DFT results

[PET-MAD-S 1.6 (machine-learned potential)] W2IrCu (Cmmm): atomic volume = 14.4 Å^3/atom
[r2SCAN+SOC] Zn2CdS2Se (P3m1): atomic volume = 18.4 Å^3/atom
[PET-MAD-S 1.6 (machine-learned potential)] Ca3SiO (Imma), +2% biaxial strain parallel to (001): atomic volume = 21.3 Å^3/atom [lab value: unstrained Ca3SiO (Pnma): volume 20.98 Å³/atom (diffraction)]
[r2SCAN+D3(BJ)] MgCdZn2O4 (P3m1): atomic volume = 12.7 Å^3/atom
[MACE-MPA-0 (machine-learned potential)] beta-TeO3, +2% [0001] uniaxial strain: atomic volume = 12.2 Å^3/atom [lab value: unstrained TeO3 (R-3c): volume 11.27 Å³/atom (diffraction)]
[r2SCAN-L] ZrNbSiC (P63mc): atomic volume = 15.0 Å^3/atom
[HSE06] AcOH (R-3m): atomic volume = 17.6 Å^3/atom
[SevenNet-l3i5 (machine-learned potential)] Ba2RuAlO6 (Fm-3m) (remark: not the ground state): atomic volume = 12.8 Å^3/atom
[PBEsol] MgWRh2 (Cmmm): atomic volume = 14.6 Å^3/atom
[r²SCAN] SrTiO3 (P21/m): atomic volume = 16.3 Å^3/atom [lab value: SrTiO3 (Pm-3m): volume 11.85 Å³/atom (diffraction)]
[r²SCAN] SrAg2Te2 (I4/mmm): atomic volume = 27.9 Å^3/atom
[HSE06] CaAuLi (Imm2), under 3 GPa pressure: atomic volume = 21.0 Å^3/atom